Computed values

With SOGGA11, we obtain for Ga_Rh⁰ in CoGaRhZn in F-43m (32-atom supercell, referenced to the pure elements) (remark: doubtful) a formation energy of 1.40 eV.
Calculations on the (010) calcium metaniobate surface in C2/m (5.7 Å thick) with HSE12s yield an ionization potential of 7.85 eV.
Calculations on Cd_Ca (11-fold site) in Ca3OSi in Imma (16.7% Cd doping) with HSE06 hybrid DFT yield a calculated widest gap near the Fermi level of 0.479 eV and a calculated gap between filled and empty levels of 0.479 eV. Experiment gives undoped Ca3OSi (Imma) a band gap of 0.87 eV (powder, diffuse reflectance).
With HSE06 hybrid DFT, we obtain for the (110) surface of Tl5Br4I in I4/mmm (10.0 Å film) an electron affinity of 2.62 eV.
With HSE06 hybrid DFT, we obtain for AgCuGeHgS4 in I-4 a calculated widest gap near the Fermi level of 1.050 eV and a calculated gap between filled and empty levels of 1.050 eV.
Calculations on Al_Sn in orthorhombic Pd2Sn (1 in every 8 substituted) with HSE06 hybrid DFT yield a substitution energy of -0.80 eV.
With PET-OMat-S (machine-learned potential), we obtain for Al_Hg in ordered Hg0.8Zn0.2Se0.2Te0.8 in I-4 (1 in every 12 substituted) a substitution energy of -0.73 eV.
With r2SCAN meta-GGA, we obtain for the (11-20) N2PSnTi4 surface in P-6m2 (6.2 Å thick) a mean distance to the nearest neighbour of 2.167 Å, a distance between the film's outermost nuclei of 5.311 Å and a shortest distance between two atoms of 1.948 Å.